[MN15-L] Cu2LiNa2FrP2 (C2/m), at 2 GPa: theoretical band gap = 0.51 eV
[HSE] Pt2CoW2Si4 (P3m1), on the lattice of W2CoNi2Si4: theoretical band gap = 0.00 eV
[HSE] Ta6FeP2 (P-62m), +1.12% shear strain between [1-100] and [11-20]: theoretical band gap = 0.00 eV
[HSE] ZrNb4STe9 (Cm): theoretical band gap = 0.00 eV
[GGA-PBEsol] Li2CaPbCl6 (R3), +1.5% uniaxial strain along [0001]: theoretical band gap = 4.05 eV
[HSE06+D3(BJ)] SeO3 (P-42_1c), at 6 GPa: theoretical band gap = 4.22 eV
[rVV10] C14H14N4O4 (P-1), at 1 GPa: theoretical band gap = 1.59 eV
[PBEsol+SOC] Ni4Pd3Mn (I4/mmm): theoretical band gap = 0.00 eV
[LDA] Zn3Mn2Hf (P4/mmm) (remark: not the ground state): theoretical band gap = 0.00 eV
[PBEsol+D3] Ga3Al2N3As2 (C2), +3% biaxial strain in the (001) plane: theoretical band gap = 0.91 eV
[MN12-SX] fcc Ir (Fm-3m), -1.5% biaxial strain in the (110) plane: theoretical band gap = 0.00 eV; vs lab value: unstrained Ir (Fm-3m): band gap = 0 eV (a metal, no gap)
[DSH] Cu3Lu3SeS5 (P31m): theoretical band gap = 2.94 eV
[r²SCAN] SO2 (Aea2), at 6 GPa: theoretical band gap = 2.33 eV
[r²SCAN] AcLaBa2O4I2 (Amm2): theoretical band gap = 3.93 eV
[vdW-DF3-opt1] Zr2C3 (Cmcm): theoretical band gap = 0.00 eV
[GW (G₀W₀@PBEsol)] Y3GaAl3P7 (R3m), on the lattice of In3GaAl3P7: theoretical band gap = 1.71 eV
[LDA] CoTeCl (C2/m): theoretical band gap = 0.30 eV
[DD-r2SCANH] CS2 (Cmce), at 3 GPa: theoretical band gap = 3.85 eV
[r²SCAN] ZrCdN2 (I4_1/amd), +1.5% uniaxial strain along [001], other dimensions held: theoretical band gap = 0.84 eV
[HSE06+D3(BJ)] SeTe (C2/m), -1% biaxial strain in the (001) plane: theoretical band gap = 0.00 eV; vs lab value: unstrained Se0.5Te0.5 (alloy, P3121): optical gap = 0.75 eV (approximate, nominal composition, optical absorption)
[LDA] TaKO3 (Pm-3m), -1% biaxial strain in the (110) plane: theoretical band gap = 2.04 eV; vs lab value: unstrained TaKO3 (Pm-3m): band gap = 3.5 eV (powder, diffuse reflectance)
[HSE] Ba4Hf3O10 (I4/mmm): theoretical band gap = 5.15 eV
[B1WC] MnO (Cm), at 8 GPa: theoretical band gap = 1.62 eV; vs lab value: MnO (Fm-3m) at ambient pressure: band gap = 3.6 eV
[B1WC] Al2GeS (I-42d), at 4 GPa: theoretical band gap = 1.76 eV